Simulation summary

InGaAlP3 (P21), Hg substituting for In, 1 in 8 by HSE -> theoretical widest band gap in the vicinity of the Fermi level 1.978 eV, theoretical gap between the highest occupied and lowest unoccupied levels 0.000 eV
ilmenite-type ZnSnO3 (R-3), Co substituting for Sn, 1 in 8 by r²SCAN -> theoretical widest band gap in the vicinity of the Fermi level 1.139 eV, theoretical gap between the highest occupied and lowest unoccupied levels 0.831 eV; vs observed: undoped ZnSnO3 (R-3): band gap 3.7 eV (powder, optical absorption)
Al<sub>2</sub>Ga<sub>3</sub>In<sub>3</sub>N<sub>8</sub> (C222), boron replacing aluminum (B<sub>Al</sub>), 12.5% B-doped by GGA-PBEsol (remark: doubtful: the cell isn't fully relaxed) -> theoretical widest band gap in the vicinity of the Fermi level 0.998 eV, theoretical gap between the highest occupied and lowest unoccupied levels 0.998 eV
Ba<sub>3</sub>O<sub>9</sub>SnTi<sub>2</sub> (Cmm2), neutral titanium vacancy defect (v<sub>Ti</sub>), simulation box of 30 atoms by SCAN0 (remark: doubtful) -> theoretical widest band gap in the vicinity of the Fermi level 2.321 eV